Th4C3N [R-3m]
functional: DFT-r2SCAN
bulk modulus: 147 GPa

ZnPt₇Y₆ (14-50) surface [R-3]
functional: DFT-r2SCAN
work function: 3.51 eV

CuVO3 [C2/m]
functional: DFT-r2SCAN
formation energy: -1.89 eV/atom

CaSr₂ONF [Imm2]
functional: DFT-r2SCAN
shear modulus: 52 GPa
Young's modulus: 128 GPa

BN [R3m]
functional: DFT-HSE06
calculated least direct gap: 8.97 eV
measured: BN (hexagonal layered, P63/mmc): smallest direct gap 6.36 eV (film, 300 K, photocurrent excitation spectroscopy)

TaBiSrBaO₆ [Pc]
functional: DFT-r2SCAN
density: 7.71 g/cm³
energy above competing phases: 33 meV/atom
cohesive energy: 5.87 eV/atom

Zn10PdO12 [C2/m], (010) surface
functional: DFT-r2SCAN
surface energy: 0.87 J/m2

W₆VFeSe₁₆ [Amm2]
functional: DFT-r2SCAN
formation energy: -0.56 eV/atom

LiSc₇AlN₄H₇F₂₀ [P1]
functional: derived from HSE06, and from the study of self-trapping (r²SCAN, with the carrier's self-interaction removed), with any spin-orbit correction
calculated band gap, with any spin-orbit shift, less the depth of the self-trapped hole's level: 1.53 eV

TlZr2AsS2 [P-3m1]
functional: DFT-r2SCAN
formation energy: -1.32 eV/atom

BiPt₂₄Mn₇ [Pm-3m]
functional: DFT-r2SCAN
remark: the magnetic order is undecided
net magnetic moment: 0.75 μB/atom

PbNa₂S₂ [P-3m1]
functional: DFT-HSE06
calculated band gap: 2.39 eV

V₅MnNa₁₈Cl₃₆ [P-1]
functional: DFT-HSE06
volume: 27.8 Å³/atom

pseudobrookite TiSc₂O₅
functional: DFT-r2SCAN
volume: 12.5 Å³/atom

PbBaI [R-3m]
functional: vdW-DF3-opt2
net magnetic moment: 0.00 μB/atom

AlHg₂CuTe₄ [Pmn2₁]
functional: HSE06 with spin-orbit coupling where it matters, at 300 K
density-of-states mass of the holes in HSE06: 0.37 mₑ

AgOs2S2Cl [I4/mmm]
functional: DFT-r2SCAN
shear modulus: 27 GPa
Young's modulus: 71 GPa

CuTh2N3 [Immm], neutral N vacancy, N-rich
functional: DFT-r2SCAN
formation energy: 1.28 eV

W₁₇TiS₃₆ [P-6m2]
functional: DFT-HSE06
remark: without spin-orbit coupling
calculated band gap: 0.12 eV

SrO₂ [I4/mmm], ion: Cu, by: interstitial, directions: 1
functional: a search for hops corrected in HSE06 (with a learned potential, which alone relaxed some or all structures)
remark: here with no correction for the supercell's size
migration barrier for interstitial Cu along the easiest path, by HSE06: 0.04 eV

Mn₃KSb₄ (10-14) surface [P-3m1]
functional: DFT-r2SCAN
work function: 3.50 eV

Ta2WO3 [P4/mmm], (210) surface
functional: DFT-r2SCAN
surface energy: 1.84 J/m2

Ga₆CuNi₂Co (01-12) surface [P3m1]
functional: DFT-r2SCAN
remark: on the second side of (01−12), O next to Ga, H to Co
barrier to splitting gaseous H2O in r2SCAN: 0.13 eV
barrier to splitting adsorbed H2O in r2SCAN: 0.59 eV
transition-state energy for splitting H2O in r2SCAN: 0.13 eV

MgAl₆TcSi₁₆O₄₈ [P1]
functional: r²SCAN+rVV10
remark: the magnetic order is undecided
net magnetic moment: 0.04 μB/atom